Crystal & Symmetry & measured & Method & Mean atomic volume [Å3/atom] \\
\hline
Ba3ZnGa & Amm2 & - & rev-vdW-DF2 & 38.8 \\
CaNb2O4 & Pbcm & volume = 12.55 Å³/atom (diffraction) & HSE06 & 12.5 \\